compound	space group	case	functional	computed band gap [eV]	expt.
C14 Laves phase TaFe2	-	-	DFT (PBE)	0.0	band gap = 0 eV (metallic, no gap)
tetragonal ordered Ge0.5Sn0.5O	P4mm	-	DFT-LDA	0.4	-
Ge-IV	-	-1% biaxial strain in the (111) plane	DFT (PBEsol)	0.0	-
monoclinic InSe	C2/m	+2.25% uniaxial strain along [010]	PBE0@PBE	1.6	unstrained InSe (phase not stated): band gap = 1.3 eV (300 K)
orthorhombic ordered LaAl1.5In0.5	Pmm2	+2% biaxial strain in the (001) plane	DFT (PBE)	0.0	-
orthorhombic ordered Mg0.25Zn0.75O	Pmc2_1	Pmc21 order with 33% unlike pairs	mBJ	3.0	Mg0.25Zn0.75O (alloy, wurtzite, P63mc): band gap = 3.8 eV (film, 300 K, optical absorption)
Hf2Ti2VSi3	Pm	+1.5% biaxial strain in the (010) plane	DFT (PBEsol)	0.0	-
cubic GaY3N4	P-43m	-	PW91	0.4	-
tetragonal RbAgO	I4/mmm	started as I4/mmm	r²SCAN+D3(BJ)	1.9	-
rock salt BaS	Fm-3m	-	DFT (PBEsol)	2.0	band gap = 3.78 eV (rock salt, indirect)
hexagonal SnC	P6_3mc	-1.6% uniaxial strain along [1-100]	DFT (PBEsol)	0.8	-
hexagonal MgCl2	P6_3/mmc	-	HSE06@PBE	5.0	MgCl2 (R-3m): band gap = 9.2 eV